DFT results

## Al<sub>9</sub>Ca<sub>2</sub>La (space group R-3m, #166), Sr<sub>Ca</sub> center, 1 in 8
r2SCAN results
lattice constant a: 5.667 Å
lattice constant c: 26.71 Å
mean distance from the doped site to its 16 nearest neighbours: 3.397 Å
change in volume per atom: 0.692 %

## Ag<sub>2</sub>MgSe<sub>4</sub>Si (space group I-42m, #121), Ge<sub>Si</sub> center, 1 in 4
r2SCAN results
lattice constant a: 5.778 Å
lattice constant c: 12.13 Å
mean distance from the doped site to its 4 nearest neighbours: 2.380 Å
change in volume per atom: 0.701 %

## Cu<sub>5</sub>Pt<sub>7</sub> (space group Pmm2, #25), Co<sub>Pt</sub> center (site 5 of 5), 7.14% Co
r2SCAN results
lattice constant a: 2.715 Å
lattice constant b: 8.096 Å
lattice constant c: 7.489 Å
mean distance from the doped site to its 12 nearest neighbours: 2.698 Å
change in volume per atom: -0.936 %

## Mg<sub>3</sub>MnN<sub>3</sub> (space group Cmcm, #63)
r2SCAN results
lattice constant a: 7.752 Å
lattice constant b: 9.627 Å
lattice constant c: 4.320 Å

## HfPtS<sub>8</sub>Sn<sub>2</sub> (space group P3m1, #156)
r2SCAN+rVV10 results
lattice constant a: 3.620 Å
lattice constant c: 23.24 Å

## La<sub>6</sub>RhSb<sub>2</sub> (space group P31m, #157)
PBEsol results
lattice constant a: 8.624 Å
lattice constant c: 4.107 Å

## BaMnF4 (space group Cmc21)
HSE06 results
remark: not the ground state
lattice constant a: 4.230 Å
lattice constant b: 15.30 Å
lattice constant c: 6.019 Å
experimental value: a = 4.22 Å (on the paper's own axes)

## ErOs2Si2 (space group I4/mmm)
PBEsol results
lattice constant a: 4.115 Å
lattice constant c: 9.659 Å
density: 12.26 g/cm³
mean distance to the nearest neighbour: 2.534 Å
shortest distance between two atoms: 2.378 Å
experimental value: a = 4.116, c = 9.627 Å (diffraction)